First-principles data

DFT (LDA) gives TiMo intermetallic in No. 221 (remark: without LO-TO splitting) a top optical phonon of 253 cm-1.
DFT (PBE) gives CdNiO2 (cadmium nickel oxide) in No. 166 a density of 7.468 g/cm³, a mean distance to the nearest neighbour of 2.195 Å, a lattice constant a of 3.168 Å, a lattice constant c of 15.59 Å and a mean distance from the Cd site to its 6 nearest neighbours of 2.356 Å.
DFT (LDA) predicts that Si6Ge5Sn in No. 156 (remark: doubtful: the gap is so narrow that the bands may be crossed or inverted) has a computed band gap of 0.1 eV.
DFT (LDA) gives LiMnAs in P4/nmm (-0.5% biaxial strain in the (001) plane) a net moment of 0.0 μB/atom.
HSE03 gives ilmenite-type MgTiO3 a computed smallest direct gap of 5.059 eV. In experiments on it, the band gap is 3.7 eV (geikielite).
DFT (r2SCAN) predicts that KZnWNbO6 in No. 216 has a density of states within about 0.2 eV of the Fermi level of 0.298 states/eV per atom.
GLLB-SC gives gamma-Ge3N4 in Fd-3m (remark: doubtful) a hole mass (harmonic mean over directions) of 0.885 m_e.
DFT (PBE) predicts that NiAg2Hg intermetallic in No. 12 ((100) biaxial strain, ε = -1.6%) has a volume of 17 Å³/atom.
DFT (PBEsol) gives HfZrSi2O8 in No. 119 (pressurized to 3 GPa) a lowest optical phonon at the zone centre (negative if imaginary) of 120.8 cm⁻¹.
DFT (LDA) gives ZrAl intermetallic in No. 123 (uniaxial strain ∥ [001]: -1.6%) a volume of 18 Å³/atom.
DFT (r2SCAN) predicts that wurtzite CdO ((0001) biaxial strain, ε = +2%) has a lowest optical phonon at the zone centre (negative if imaginary) of 73.03 cm⁻¹.
GFN1-xTB (tight binding) predicts that Ge5Si7 in No. 8 has a lowest optical phonon at the zone centre (negative if imaginary) of 57.35 cm⁻¹.
DFT (PBE) gives TaCuS2 (tantalum copper sulfide) in No. 186 (under biaxial strain of +3% in the (0001) plane, other dimensions fixed) an energy relative to the unstrained cell of 21.58 meV/atom and a mean in-plane stress, positive in tension of 6.737 GPa.
DFT (PBEsol) gives SiGa in No. 186 (pressurized to 2 GPa) a density of states within about 0.2 eV of the Fermi level of 0.352 states/eV per atom and a mean Fermi velocity of 9.829 10⁵ m/s.
DFT (PBEsol) predicts that Zr2GeSiO8 in No. 82 ((001) biaxial strain, ε = -1%) has a strain normal to the (001) plane of 0.910 %.
DFT (PBEsol) predicts that zincblende InAs (remark: without LO-TO splitting) has a top optical phonon of 215 cm-1. Experimentally, it has a highest zone-centre phonon of 217.4 cm⁻¹ (zincblende, 300 K, polarized micro-Raman).
DFT (r2SCAN) gives ZrWTe4 (zirconium tungsten telluride) in No. 7 a density of states within about 0.4 eV of the Fermi level of 0.511 states/eV per atom.
HSEsol gives La2Lu2N3F3 in No. 6 ((001) biaxial strain, ε = +2%) a computed band gap of 2.2 eV.
PET-MAD-S 1.6 (machine-learned potential) gives AlSbP2F2 in No. 10 a bulk modulus of 56 GPa.
DFT (PBEsol) predicts that MnCo3 in R-3m (-0.5% biaxial strain in the (0001) plane) has a strain normal to the (0001) plane of 0.317 %.
DFT (PBEsol) gives FeCdIn8 in C222 a net moment of 0.2 μB/atom.
PET-OMAD-S (machine-learned potential) gives InAlS3 (indium aluminum sulfide) in No. 148 an energy of formation of -0.8 eV/atom.
PBE+D3(BJ) gives Bi2Sb2S3Se3 in No. 160 (pressurized to 2 GPa) a lattice constant a of 3.978 Å, a lattice constant c of 54.16 Å, a density of 6.677 g/cm³, a mean distance to the nearest neighbour of 2.768 Å, a shortest distance from Sb to its first shell of neighbours of 2.670 Å and a longest distance from Sb to its first shell of neighbours of 2.946 Å.
DFT (PBEsol) gives Cr3Fe3Ga2 intermetallic in No. 38 an energy of formation of 0.0 eV/atom.
DFT (PBEsol) gives Pb2TiZrO6 (lead titanium zirconium oxide) in No. 225 a computed smallest direct gap of 2.439 eV.
DFT (PBE) predicts that Co2NiSi6 (cobalt nickel silicide) in No. 164 has a volume of 13 Å³/atom.
DFT (PBEsol) predicts that HfZrTi2Si8 (hafnium zirconium titanium silicide) in No. 8 has a computed band gap of 0.0 eV.
DFT (PBE) predicts that Sc3InN4 (scandium indium nitride) in No. 12 (uniaxial strain ∥ [001]: +1.5%) has a lattice constant a of 14.09 Å, a lattice constant b of 3.229 Å, a lattice constant c of 10.81 Å, a density of 5.297 g/cm³, a mean distance to the nearest neighbour of 2.246 Å and a shortest distance from N to its first shell of neighbours of 2.200 Å.
PET-MAD-S 1.6 (machine-learned potential) gives Sr2N (strontium nitride) in No. 166 a volume of 29 Å³/atom.
DFT (LDA) predicts that NbWC (niobium tungsten carbide) in No. 129 has a density of states within about 0.2 eV of the Fermi level of 0.475 states/eV per atom.
DFT (PBE) gives cubic perovskite TlMnF3 (remark: not the ground state) a bulk modulus of 65 GPa.
DFT (PBE) predicts that wurtzite GaP has an elastic Debye temperature of 423.7 K. Experiment gives GaP (F-43m) a Debye temperature of 444 K (from the low-temperature elastic constants, on a single crystal).